Calculated properties

formula & symmetry & case & theory & calculated band gap [eV] & experiment \\
\hline
ScInN2 & No. 141 & at 10 GPa & hybrid DFT (HSE06) & 2.78 & - \\
GaP & No. 87 & at 1 GPa & DFT (r2SCAN) & 0.00 & GaP (phase not stated) at ambient pressure: band gap 2.26 eV (near room temperature) \\
TaW & No. 227 & - & DFT (r2SCAN) & 0.00 & - \\
ZrTaSnSe6 & No. 156 & - & optB88-vdW & 0.00 & - \\
K2AcAlSe4 & No. 10 & - & r²SCAN+SOC & 1.08 & - \\
ZrSHCl & R3m & - & HSE06+D3(BJ) & 3.01 & - \\
Zn2SnSiSb4 & No. 82 & - & GW (G0W0 from HSE06) & 0.98 & - \\
MgZn2CdS2Se2 & No. 6 & - & DSH & 3.25 & - \\
ZrSnPtS6 & No. 156 & - & r²SCAN-L & 0.80 & - \\
Ba2MgInAu4Zn4 & No. 12 & - & DFT (r2SCAN) & 0.00 & - \\
BiInS3 & No. 11 & +0.8% biaxial strain in the (010) plane & DD-RSH-CAM & 2.14 & BiInS3 (Pnma): band gap 1.3 eV (film, 500 nm, optical absorption) \\
RbTlSn2Cl6 & No. 146 & - & hybrid DFT (HSE06) & 3.95 & - \\
Sc2PdAu & No. 123 & - & PBEsol+DMFT & 0.00 & - \\
Ni3AgAu2In6 & No. 148 & +3% biaxial strain in the (0001) plane & DFT (r2SCAN) & 0.00 & - \\
W & No. 223 & +1.5% biaxial strain in the (001) plane & r²SCAN+rVV10 & 0.00 & unstrained W (β, Pm-3n): band gap 0 eV (a metal, no gap) \\
BTe & No. 164 & - & evGW0@r²SCAN & 2.46 & - \\